Computed values

In₄PAs₂Sb (space group No. 8) by PBEsol (remark: doubtful) => θD from the mean sound velocity 233.5 K
TaMoS₂Se₂ (space group No. 156) by PBE+D3(BJ) => ρ_calc 7.165 g cm⁻³, average nearest-neighbor distance 2.489 Å, cell parameter a 3.287 Å, unit cell dimension c 24.71 Å, avg. NN distance at the Ta site (6 neighbors) 2.543 Å
Mg2HfZrO6 (space group P4/mmm) by PBE => electron effective mass m* 0.24 m_0
HfZrSi₂O₈ (space group No. 21), uniaxial strain ∥ [100]: +1% by PBE => cell parameter a 5.360 Å, cell length b 9.875 Å, unit cell dimension c 5.287 Å, ρ_calc 5.386 g cm⁻³, average nearest-neighbor distance 1.846 Å, shortest Zr–neighbor distance in the first coordination shell 2.019 Å
ordered Sn₀.₅Ge₀.₅Se₂ (space group No. 14), uniaxial [010] strain of +1.6%, laterally clamped by PW91 => calculated band gap Eg 0.00 eV
Li₂Ba₂Mg₂O₅ (space group No. 164) by rigid-ion Morse (force field) => elastic modulus C44 60.15 GPa
silica (space group No. 180), +0.8% (101̄0) biaxial strain by PBE => unit cell dimension c 5.633 Å, ρ_calc 2.353 g cm⁻³, average nearest-neighbor distance 1.626 Å, shortest Si–neighbor distance in the first coordination shell 1.625 Å, distance from Si to its farthest first-shell neighbor 1.628 Å, (101̄0) out-of-plane strain -0.816 % [measured: unstrained SiO2 (β-quartz, P6222): a = 5.01, c = 5.446 Å, density = 2.53 g/cm³]
CoNi₃GeSi₃ (space group No. 6), +3% equibiaxial strain in (010), other strain components zero by r2SCAN+rVV10 => D(E) averaged from about 0.2 eV below to about 0.2 eV above EF 0.298 states/eV per atom
Ru₃AuAlB₇ (space group No. 6), +1% (001) biaxial strain by WC => D(E) averaged from about 0.4 eV below to about 0.4 eV above EF 0.285 states/eV per atom
Y-123 (YBa₂Cu₃O₇) by r2SCAN => atomic volume 13.2 Å³ per atom [measured: volume = 13.24 Å³/atom (diffraction)]
SnGeSi₂N₄ (space group No. 82) by LDA => E_f -0.50 eV/atom
SnGe₄STe₄ (space group No. 160) by r2SCAN => electron effective mass m* 0.23 m_0
HfTa4C5 (space group R-3m), -1% biaxial strain in the (0001) plane by PET-OMAD-S (machine-learned potential) => atomic volume 11.0 Å³ per atom
aluminum (space group No. 225) by MACE-MPA-0 (machine-learned potential) => bulk elastic modulus 82 GPa [measured: bulk modulus = 75 GPa (pure, soft)]
LuVHg (space group No. 42), -2% (010) biaxial strain by PBE => magnetization M 0.00 μB/atom
CaMgF4 (space group P4/mmm), -2% biaxial strain in the (100) plane by PBE => calculated lowest direct band-gap energy E_dir 6.270 eV
FeRhSi (space group Pnma) by PBE => cell parameter a 5.003 Å, cell length b 3.894 Å, unit cell dimension c 7.736 Å
Cs₂LiAsBr₆ (space group No. 123) by SevenNet-0 (machine-learned potential) (remark: without LO-TO splitting) => highest-frequency Γ mode without LO–TO splitting 188 1/cm
MgLu₄Ni (space group No. 216) by PBE => atomic volume 24.6 Å³ per atom
PdMg (space group No. 166) by PBE => D(E) averaged from about 0.2 eV below to about 0.2 eV above EF 0.373 states/eV per atom, energy relative to the CsCl-type phase 226.8 meV/atom
ordered InAs₀.₆₂₅Sb₀.₃₇₅ (space group No. 6) by r2SCAN+rVV10 (remark: doubtful: it includes the strain energy of another functional's geometry) => E_f -0.26 eV/atom
TiTaCAl (space group No. 160) by PBE => D(E) averaged from about 0.2 eV below to about 0.2 eV above EF 0.330 states/eV per atom, average electron speed at the Fermi level 3.615 10⁵ m/s
Pb₂HfSnO₆ (space group No. 123), constrained to the Pb₂TiSnO₆ lattice by PBE => electron effective mass m* 0.26 m_0
alumotantite (aluminum tantalate), -3% equibiaxial strain in (100), other strain components zero by PBE (remark: doubtful) => E(ε) − E(0) 34.70 meV/atom